First-principles data

PBEsol run on hexagonal Ca1 Cu5 (No. 191) (remark: doubtful) finished: phonon-limited electrical resistivity ρc at 300 K = 3.967 μΩ·cm
rSCAN run on TaSi2C3 (I-4m2) (remark: doubtful: it includes the strain energy of another functional's geometry) finished: formation enthalpy = 0.00 eV per atom
PBE run on delta-Al3Ni2 (P-3m1) finished: density of states N(E) averaged over approximately EF ± 0.2 eV = 0.269 states/eV per atom
PW91 run on tetragonal Hf1 N3 Zr2 (No. 139) finished: density of states N(E) averaged over approximately EF ± 0.2 eV = 0.314 states/eV per atom
PET-MAD-S 1.6 (machine-learned potential) run on AlB2N2P (I-4m2), -3.6% uniaxial strain along [100] finished: strain-induced change in total energy = 14.94 meV/atom, stress along the uniaxial loading direction (positive for tension) = -14.11 GPa
rev-vdW-DF2 run on rock-salt rubidium iodide (No. 225) finished: mean atomic volume = 49.5 Å3/atom; vs measured: volume 49.21 Å³/atom (diffraction)
MACE-MPA-0 (machine-learned potential) run on wurtzite zinc monoxide, (0001)-plane biaxial strain: +1% finished: mean atomic volume = 12.5 Å3/atom; vs measured: unstrained ZnO (P63mc): volume 11.90 Å³/atom (293 K, diffraction)
PBEsol run on zinc-blende indium mononitride finished: mean atomic volume = 15.5 Å3/atom; vs measured: InN (P63mc): volume 15.39 Å³/atom (diffraction)